Calculated properties

r²SCAN run on tetragonal Cd2PtAg [P4/mmm] finished: volume = 18 Å³ per atom
MACE-MPA-0 (machine-learned potential) run on monoclinic HfAg [P2_1/m] finished: lowest optical phonon at the zone centre (negative if imaginary) = 49.88 cm⁻¹
r2SCAN+SOC run on monoclinic La6AsP3Se2 [C2], ε_biax = +2.4% in the (100) plane finished: density of states within about 0.4 eV of the Fermi level = 0.347 states/eV per atom, energy relative to the unstrained cell = 11.95 meV/atom, mean in-plane stress, positive in tension = 2.758 GPa
HSE06 run on trigonal Pd2Ga2Ge [P-3m1] finished: volume = 17 Å³ per atom
MACE-MPA-0 (machine-learned potential) run on tetragonal Co2Pt2NiAl [P4mm] (remark: without LO-TO splitting) finished: top optical phonon = 258 cm⁻¹
LDA run on Sc2O2Te [P-3m1] finished: volume = 15 Å³ per atom
GGA-PBEsol run on LiMgLaPd2 [I-4m2], +0.8% uniaxial strain along [100] finished: density of states within about 0.2 eV of the Fermi level = 0.483 states/eV per atom, energy relative to the unstrained cell = 0.219 meV/atom, uniaxial stress, positive in tension = 0.474 GPa
r²SCAN run on AlNbO4 [P21212] finished: energy of formation = -3.0 eV per atom
GGA-PBEsol run on Ag3CuIn2 [Pm], +2.25% shear strain between [001] and [010] finished: density of states within about 0.2 eV of the Fermi level = 0.266 states/eV per atom, energy relative to the unstrained cell = 1.104 meV/atom, shear stress = 0.801 GPa
HSE06 run on ZnSe [P3m1], on the lattice of ZnS finished: lowest optical phonon at the zone centre (negative if imaginary) = 19.10 cm⁻¹
HSE06 run on monoclinic InBiS2 [C2/m], at 8 gigapascals finished: density of states within about 0.4 eV of the Fermi level = 0.115 states/eV per atom
PET-OMAD-S (machine-learned potential) run on tetragonal Ti2Sn [I4/mmm] finished: volume = 18 Å³ per atom [measured: Ti2Sn (P63/mmc): volume 17.81 Å³/atom (diffraction)]